Au₂Ag₃NiIn₂ (space group No. 38) was studied in DFT-PBEsol (remark: without LO-TO splitting), where its highest zone-center phonon equals 180 cm-1. ZnBi₂O₄ (space group No. 12) was studied in r2SCAN+rVV10 (remark: doubtful: it relaxed to a cell whose proportions differ from the given one's by over 8%), where its volume equals 14.5 Å³/atom. TiTaCo₃Ni (space group No. 160) was studied in RPA@PBEsol (remark: doubtful: it includes the strain energy of another functional's geometry), where its formation energy equals -0.20 eV/atom. NiSeTe (space group No. 198) was studied in hybrid DFT (HSE06), where its calculated band gap equals 0.00 eV. Within DFT (LDA), NbSi2C3 (space group P3m1) is found to have a density of states within about 0.4 eV of the Fermi level of 0.237 states/eV per atom. CuAuAl₂Se₄ (space group No. 82) (at a pressure of 4 GPa) was studied in GLLB-SC, where its calculated band gap equals 2.08 eV. Within DFT (r2SCAN), CdHg₄Se₅ (space group No. 82) is found to have a formation energy of -0.34 eV/atom. Within BEEF-vdW, Zr₂VRh₃ (space group No. 71) (remark: doubtful: it includes the strain energy of another functional's geometry) is found to have a formation energy of -0.59 eV/atom. Within hybrid DFT (HSE06), Mg₂Sc₂O₅ (space group No. 194) is found to have a calculated band gap of 4.51 eV. Within MACE-MPA-0 (machine-learned potential), Pb₄CdS₄Se (space group No. 160) is found to have an elastic constant C44 of 25.26 GPa, a Poisson's ratio (Hill average) of 0.322, a longitudinal speed of sound in a polycrystal of 3.195 km/s, a transverse speed of sound in a polycrystal of 1.638 km/s and an elastic Debye temperature of 183.4 K. Within DFT-PBEsol, Ba₂NiAg₃Si₂ (space group No. 156) (lattice parameters set to Ba₂NiCu₃Si₂ values) is found to have a density of states within about 0.2 eV of the Fermi level of 0.448 states/eV per atom, a Young's modulus (Hill average) of 88.10 GPa, an elastic constant C13 of 73.96 GPa, an elastic constant C33 of 124.8 GPa and an elastic constant C44 of 21.97 GPa. SrPtSbAs (space group No. 6) was studied in DFT-PBEsol, where its volume equals 24.0 Å³/atom. ZnPbSi₄N₂ (space group No. 187) was studied in r2SCAN+rVV10, where its calculated band gap equals 0.00 eV. magnesium boronitride (space group No. 123) (uniaxial strain ∥ [001]: +1.5%) was studied in DFT-PBEsol, where its volume equals 10.8 Å³/atom. Experiment gives unstrained Mg3BN3 (P63/mmc) a volume of 12.46 Å³/atom (diffraction). Ti₄Ga₂S (space group No. 12) was studied in DFT (r2SCAN), where its density of states within about 0.2 eV of the Fermi level equals 0.717 states/eV per atom. Within DFT (r2SCAN), HfZrCr₆N₈ (space group No. 69) (remark: not the ground state) is found to have a volume of 9.9 Å³/atom.